Calculated properties

- Ba8Ti3Nb4O24 (P-3m1), carriers: electrons: HSE (remark: or more) electron mass in HSE06 without spin-orbit coupling, in the heaviest direction 50 mₑ
- V₃O₇ (vanadium oxide) (I4/mmm): r²SCAN energy of formation -2.53 eV per atom [expt.: V3O7 (C2/c): formation enthalpy -2327.9 kJ/mol (298 K)]
- InGaN2 (Pmc21), Mn on In's site: the study of a defect in HSE06 (with r2SCAN's lattice and size correction) defect's donor level by HSE06, below the conduction-band bottom 1.04 eV, defect's acceptor level by HSE06, above the valence-band top 1.34 eV, defect's deepest level by HSE06, from the nearer band edge 0.55 eV
- HfVAs (hafnium vanadium arsenide) (Pnma), (210) slab: r²SCAN work function 3.99 eV
- Gd2CoGa4Ge2 (I4/mmm): r²SCAN density 7.88 g/cm³, energy above competing phases -16 meV/atom, cohesive energy 4.12 eV/atom, states at Fermi level 0.24 per eV per atom
- U-Fe-Zn compound UFeZn₂ (P2₁/m), (20-1) slab: r²SCAN work function 3.87 eV
- MnV₂O₄ (manganese vanadium oxide) (I4₁/amd): r²SCAN volume 10.8 Å³ per atom [expt.: MnV2O4 (Fd-3m): volume 11.04 Å³/atom (diffraction)]
- Sc₄SiTe₃ (10-1) (P2/c): r²SCAN adsorption energy of whole NH3 in r2SCAN -1.08 eV